Calculated properties

Crystal & Symmetry & System & Method & Remark & Calculated energy band gap [eV] & measured \\
\hline
Na$_2$O$_6$BrCl & #8 & - & DFT-PBE & - & 3.36 & - \\
germanium selenide & - & ultrathin sheet & revPBE & - & 0.60 & - \\
Bi$_4$AsTe$_4$Cl & #12 & under biaxial strain of -3% in the (100) plane & PBE+D3(BJ) & - & 0.00 & - \\
MgZnO$_2$ & #166 & under biaxial strain of +2.4% in the (0001) plane & optB88-vdW & - & 2.36 & Mg0.5Zn0.5O (alloy): band gap = 4.5 eV (film) \\
WMoSe$_2$Te$_2$ & #156 & under 1.5 GPa pressure & optB88-vdW & - & 0.65 & - \\
SnGe$_7$ & #156 & +3% biaxial strain parallel to (0001), zero out-of-plane strain & HSE03 & doubtful: the step to a band edge, which was taken from another method's bands, may not hold here & 0.00 & SnGe7 (alloy, Fd-3m): band gap = 0.49 eV (film, 4 K, photoluminescence peak) \\
layered α-lithium aluminum oxide & - & under biaxial strain of -2.4% in the (0001) plane & GW (G₀W₀@PBEsol) & - & 9.89 & - \\
Sn$_2$Ge$_5$Si & #156 & - & rSCAN & - & 0.00 & - \\
WMoO$_6$ & #123 & under 2.5 GPa pressure & vdW-DF2 & - & 0.00 & - \\
delafossite LaCuO$_2$ & #166 & +1.5% biaxial strain parallel to (0001), zero out-of-plane strain & PBEsol+U & - & 2.94 & - \\
IrPt & #166 & - & revPBE & - & 0.00 & - \\
La$_2$TaSbO$_8$ & #8 & under biaxial strain of +2% in the (010) plane & vdW-DF-cx & - & 3.01 & - \\
RuAl$_4$ & #12 & under 10 GPa pressure & DFT-r2SCAN & - & 0.00 & - \\
aluminum antimonide & #194 & under 0.5 GPa pressure & HSE06+D3(BJ) & - & 0.00 & AlSb (sphalerite, F-43m) at ambient pressure: band gap = 1.6 eV (298 K) \\
cubic SrHfO3 & Pm-3m & - & DFT-HSE06 & - & 5.30 & band gap = 6.1 eV (cubic perovskite) \\
double perovskite cesium silver antimony bromide & - & - & HSEsol & - & 1.58 & band gap = 1.64 eV (double perovskite, indirect) \\
w-boron nitride & #186 & under biaxial strain of +1% in the (10$\bar{1}$0) plane & PW91 & - & 5.18 & unstrained BN (hexagonal, P63/mmc): band gap = 6.4 eV (approximate) \\
zinc-blende boron phosphide & - & - & AM05 & - & 1.16 & band gap = 2.0 eV (298 K) \\
rhombohedral aluminum carbide & - & +4.5% biaxial strain parallel to (0001), zero out-of-plane strain & DFT-PBE & - & 1.20 & unstrained Al4C3 (R-3m): band gap = 2.3 eV (single crystal, optical absorption) \\
vanadium nitride & #129 & under 4 GPa pressure & DFT-PBE & - & 0.00 & VN (NaCl type, Fm-3m) at ambient pressure: band gap = 0 eV (a metal, no gap) \\
Zn3SSeTe & Cm & -2.4% uniaxial strain along [010], other dimensions held & TPSS & - & 1.13 & - \\
SnGeBi$_2$Te$_5$ & #1 & - & PW91 & doubtful: so small a gap may close between the k-points & 0.04 & - \\
stannite-type CoCu$_2$S$_4$Si & - & -0.8% (001) biaxial strain & optB88-vdW & - & 0.00 & - \\
Ta3Ru2 & P4/mmm & at 1.5 GPa & rSCAN & - & 0.00 & - \\